First-principles data

| compound | symmetry | observed | functional | spin moment of copper [μB] |
|---|---|---|---|---|
| monoclinic CuO | C2/c | ordered moment = 0.65 μB (for Cu) | DFT-r2SCAN | 0.58 |
| Ba2Cu3O4Cl2 | I4/mmm | ordered moment = 0.58 μB (for Cu, 5 K, neutron powder diffraction) | rev-vdW-DF2 | 0.42 |